Calculated properties

Cu$_{3}$AsS$_{4}$ (space group P-43m, cubic) | HSE06 (remark: without LO-TO splitting) | highest Γ-point phonon frequency: 353 1/cm
L10 PtCo | PBEsol (remark: without LO-TO splitting) | highest Γ-point phonon frequency: 224 1/cm
In$_{3}$Ti (space group I4/mmm, tetragonal) | r2SCAN (remark: without LO-TO splitting) | highest Γ-point phonon frequency: 196 1/cm
PtMn$_{2}$Ge (space group P4/mmm, tetragonal), -1.2% strain applied along the [100] axis | r2SCAN (remark: without LO-TO splitting) | highest Γ-point phonon frequency: 251 1/cm
ZnNb$_{2}$Sc (space group P4/mmm, tetragonal) | r2SCAN (remark: without LO-TO splitting) | highest Γ-point phonon frequency: 251 1/cm
MgRb$_{2}$CsI$_{5}$ (space group Immm, orthorhombic) | PBEsol (remark: without LO-TO splitting) | highest Γ-point phonon frequency: 216 1/cm
rock-salt SnSe, +1.2% strain applied along the [110] axis | PET-OMAD-S (machine-learned potential) (remark: without LO-TO splitting) | highest Γ-point phonon frequency: 33 1/cm
low quartz (SiO$_{2}$), [1-100]–[0001] shear strain: +4.5% | PBEsol (remark: without LO-TO splitting) | highest Γ-point phonon frequency: 1149 1/cm; vs measured: unstrained SiO2 (P3221): highest zone-centre phonon = 1157 cm⁻¹ (1.5 K, infrared reflectivity fit)
NaBiSeTe (space group R3m) | PET-MAD-S 1.6 (machine-learned potential) (remark: without LO-TO splitting) | highest Γ-point phonon frequency: 152 1/cm
Ga$_{3}$PSb$_{2}$ (space group P3m1, trigonal), [0001]–[11-20] shear strain: +3% | PBEsol (remark: without LO-TO splitting) | highest Γ-point phonon frequency: 339 1/cm
AgCa$_{2}$LiBr$_{6}$ (space group R3, rhombohedral), +4.5% strain applied along the [1-100] axis | HSE06 (remark: without LO-TO splitting) | highest Γ-point phonon frequency: 222 1/cm
Sc3Hf2AlRh6 (space group Immm), -1.2% biaxial strain in the (010) plane | MACE-MPA-0 (machine-learned potential) (remark: without LO-TO splitting) | highest Γ-point phonon frequency: 271 1/cm